Benchmark for C-type Lu2O3

Electronic dielectric constant: lab: 4 | calculated: r2SCAN shifted to the HSE06 gap 3.73; HSE06 hybrid DFT 3.61; r2SCANh 3.7; r2SCAN meta-GGA 3.87
Highest zone-center phonon (calculated without LO-TO splitting): lab: 612 cm⁻¹ (Raman) | calculated: DFT (PBEsol) 603.1 cm⁻¹; r2SCANh 621 cm⁻¹; r2SCAN+D3(BJ) 621 cm⁻¹; r2SCAN meta-GGA 615 cm⁻¹; PET-MAD-S 1.6 (machine-learned potential) 593.7 cm⁻¹
Thermal expansion at 300 K: lab: 6.8 10⁻⁶/K (ceramic, approximate); 5.5 10⁻⁶/K (293 K); 7.8 10⁻⁶/K (293 to 1273 K); 5.3 10⁻⁶/K (single crystal) | calculated: r2SCAN meta-GGA 6.2 10⁻⁶/K
Shear modulus: lab: 69.31 GPa (Mn2O3 type, polycrystal, 293 K, 96% dense, resonance) | calculated: BEEF-vdW 68.7 GPa; DFT (PBE) 69.4 GPa; r2SCAN meta-GGA 75 GPa; DFT-LDA 75.6 GPa; DFT (PBEsol) 72 GPa; optB86b-vdW 70 GPa; vdW-DF-cx 70.4 GPa; r2SCAN0 78.3 GPa; optB88-vdW 70.2 GPa; RPBE 66.9 GPa; MS2 72.8 GPa; PBE0 75.2 GPa; r2SCAN+D3 75 GPa; HSE06 hybrid DFT 75 GPa
Lattice constant a: lab: 10.391 Å (X-ray powder diffraction); 10.391 Å; 10.37 Å (cubic); 10.39 Å (D5_3 (bixbyite type), diffraction) | calculated: optB88-vdW 10.42 Å; DFT (PBE) 10.44 Å; r2SCAN+rVV10 10.33 Å; vdW-DF-cx 10.33 Å; vdW-DF2 10.62 Å; HSE06+D3 10.31 Å; PBE0 10.39 Å; DFT-LDA 10.21 Å; DFT (PBEsol) 10.31 Å; r2SCAN meta-GGA 10.36 Å; r2SCAN+D4 10.34 Å; r2SCANh 10.36 Å; HSE06 hybrid DFT 10.39 Å; rev-vdW-DF2 10.36 Å
Transverse speed of sound: lab: 2.772 km/s (Mn2O3 type, polycrystal, 293 K, 96% dense, resonance) | calculated: r2SCAN meta-GGA 2.8 km/s
Band gap: lab: 5.5 eV (optical edge); 5.8 eV (cubic) | calculated: AM05 3.60 eV; r2SCAN meta-GGA 4.10 eV; rev-vdW-DF2 3.58 eV; PW91 3.54 eV; GW (G0W0@r2SCAN) 5.90 eV; r2SCAN0 6.41 eV; r2SCAN+D4 4.11 eV; rVV10 3.29 eV; DD-r2SCANH with spin-orbit coupling 6.44 eV; DFT-LDA 3.57 eV; DFT (PBE) 3.56 eV; HSE06 hybrid DFT 5.36 eV; RPBE 3.66 eV; PBE0 6.03 eV
Longitudinal speed of sound: lab: 5.073 km/s (Mn2O3 type, polycrystal, 293 K, 96% dense, resonance) | calculated: r2SCAN meta-GGA 5.26 km/s
Bulk modulus: lab: 139 GPa (293 K) | calculated: BEEF-vdW 145 GPa; rVV10 152 GPa; vdW-DF3-opt2 157 GPa; r2SCAN meta-GGA 163 GPa; vdW-DF-cx 163 GPa; DFT (PBEsol) 161 GPa; DFT-LDA 174 GPa; rev-vdW-DF2 162 GPa; HSE06 hybrid DFT 159 GPa; vdW-DF2 140 GPa; DFT (PBE) 148 GPa; PBE0 160 GPa; PET-MAD, Reuss's bound at 300 K, on a structure that the potential relaxed and DFT didn't 139 GPa; HSEsol 169 GPa
Young's modulus: lab: 200 GPa (ceramic) | calculated: r2SCAN+D3 196 GPa; revPBE+D3 178 GPa; DFT (PBEsol) 188 GPa; revPBE 175 GPa; DFT-LDA 198 GPa; r2SCAN meta-GGA 195 GPa; B3LYP 192 GPa; optB88-vdW 183 GPa; PBE0 195 GPa; AM05 186 GPa; optB86b-vdW 183 GPa; HSE06 hybrid DFT 195 GPa; RPBE 173 GPa; DFT (PBE) 180 GPa